Computed values

Nb2Na2O3Se3 [R3] was studied in HSE, where its calculated direct band gap equals 1.485 eV.
Within RPBE, PbCdMg2 [Pmm2] ((100) biaxial strain, ε = -3%) (remark: doubtful) is found to have an energy relative to the unstrained structure of 7.201 meV per atom.
Within GGA-PBE, GaBiO3 [R3c] is found to have a formation energy of -1.4 eV atom⁻¹.
Hg5Se2Te3 [I-4m2] was studied in Stillinger-Weber (force field), where its atomic volume equals 31 Å³ per atom.
CoNbO4 [Cmmm] (at 10 GPa) was studied in WC, where its atomic volume equals 10 Å³ per atom. Experimentally, CoNbO4 (C2/m) at ambient pressure has a volume of 11.76 Å³/atom (diffraction).
Fe3Mn6GeSi2 [P-3m1] was studied in MACE-MPA-0 (machine-learned potential), where its K_0 equals 123 GPa.
anti-K2NiF4-type Ca4Sb2O was studied in PBEsol+D4+SOC, where its atomic volume equals 24 Å³ per atom. When Ca4Sb2O (I4/mmm) is measured, the volume is 25.53 Å³/atom (diffraction).
Within HSE06@PBE, PdRb2Cl6 [Fm-3m] (same cell size and shape as Cs2PdCl6) is found to have a calculated electronic band gap of 2.7 eV.
Within GGA-PBE, ZrSi7C8 [P3m1] is found to have a min. optical phonon freq. at Γ (imag. as negative) of -37.85 cm^-1.
Within GGA-PBEsol, Li2TaNbO6 [R3] (-1% uniaxial strain along [0001]) is found to have a calculated electronic band gap of 3.5 eV.
AlTaO4 [C2/m] was studied in SevenNet-0 (machine-learned potential), where its atomic volume equals 12 Å³ per atom. In experiments on it, the volume is 11.73 Å³/atom (diffraction).
Within r²SCAN, Ni2CoRu2Si10 [R3m] (at a pressure of 4 GPa) is found to have an average DOS within approximately ±0.4 eV of the Fermi level of 0.302 states/eV per atom.
Within PET-OMat-S (machine-learned potential), 24R-ZnS [R3m] (+3% biaxial strain in the (11-20) plane) is found to have an energy relative to the unstrained structure of 14.57 meV per atom and an average of the two in-plane principal stresses (tension taken as positive) of 3.768 GPa.
In2O3 [R-3c] (on the lattice of Ti2O3) was studied in PET-OMAD-S (machine-learned potential), where its min. optical phonon freq. at Γ (imag. as negative) equals 93.22 cm^-1.
BAl2P2As [Imm2] was studied in PET-OMAD-S (machine-learned potential), where its formation energy equals -0.3 eV atom⁻¹.
Pt2LaGeSi [Pmm2] was studied in GGA-PBEsol, where its lattice parameter along the a axis equals 4.314 Å, its unit-cell edge length b equals 4.318 Å, its unit-cell edge length c equals 9.903 Å, its calculated density equals 11.34 g/cc and its average nearest-neighbor distance equals 2.618 Å.
Within r²SCAN, GeSi7C8 [P3m1] (+2% [0001] uniaxial strain) is found to have a lattice parameter along the a axis of 3.092 Å, a unit-cell edge length c of 20.69 Å, a calculated density of 3.542 g/cc, an average nearest-neighbor distance of 1.899 Å, a minimum first-shell distance around Ge of 1.929 Å and a distance from germanium to the furthest atom in its first coordination sphere of 2.026 Å.
TaAs [F-43m] was studied in GGA-PBE, where its average DOS within approximately ±0.2 eV of the Fermi level equals 1.224 states/eV per atom, its average v_F equals 2.784 10⁵ m/s and its relative energy E_rel (reference: I41md structure) equals 1054 meV per atom.
WMoP2Br2 [P-6m2] (at 1 GPa) was studied in vdW-DF-cx, where its atomic volume equals 18 Å³ per atom.
Within SevenNet-l3i5+D3(BJ) (machine-learned potential), HgFI [P-4m2] (remark: without LO-TO splitting) is found to have a highest-frequency Γ mode without LO–TO splitting of 354 cm^-1.
Ni2MnP [Fm-3m] was studied in DFT-LDA, where its net spin moment equals 1.0 μ_B/atom.
Within GGA-PBEsol, ZrPbO3 [Amm2] (+1% biaxial strain in (010), no Poisson relaxation) is found to have an average nearest-neighbor distance of 2.103 Å, a minimum first-shell distance around O of 2.020 Å and a distance from oxygen to the furthest atom in its first coordination sphere of 2.218 Å.
Within PBE+D3(BJ), Sn4S5Se3 [Cm] is found to have a calculated electronic band gap of 0.8 eV. In experiments on SnS1.25Se0.75 (alloy, P-3m1), the optical gap is 1.71 eV (300 K, piezoreflectance).
RhFe3N [Pm-3m] ((111) biaxial strain, ε = +0.8%) was studied in GGA-PBE (remark: doubtful), where its atomic volume equals 12 Å³ per atom.
Within r²SCAN, YGaO3 [R-3c] is found to have an electron effective mass of 0.51 mₑ.
Within rev-vdW-DF2, beta-SnSe ((010) biaxial strain, ε = -0.75%) is found to have a distance from tin to the furthest atom in its first coordination sphere of 3.004 Å and a (010) out-of-plane strain of 0.231 %.
Within r²SCAN, a 2D sheet of GeSb2S4 (remark: doubtful) is found to have an ionization potential of 6.2 eV.
Within PBE+U, EuPb6F12Br2 [P-6] is found to have a largest atomic spin magnetic moment of 6.730 Bohr magnetons.
Within r²SCAN, wurtzite BP ((0001) biaxial strain, ε = -0.5%) is found to have an atomic volume of 12 Å³ per atom. In the lab, unstrained BP (F-43m) shows a volume of 11.68 Å³/atom (diffraction).
Within GGA-PBE, GeS2 [I-42d] is found to have a lattice parameter along the a axis of 5.796 Å, a unit-cell edge length c of 9.089 Å, a calculated density of 2.975 g/cc and an average nearest-neighbor distance of 2.251 Å. In experiments on GeS2 (I-42d), a = 5.48, c = 9.143 Å (diffraction). In experiments on GeS2 (phase not stated), the density is 2.9 g/cm³.
SnZnO3 [R32] ((0001) biaxial strain, ε = -2%) was studied in rigid-ion Morse (force field), where its atomic volume equals 11 Å³ per atom.
Within GGA-PBE, NbVO4 [I-4m2] (-0.75% [001] uniaxial strain) is found to have a mean transverse normal strain of 0.199 %.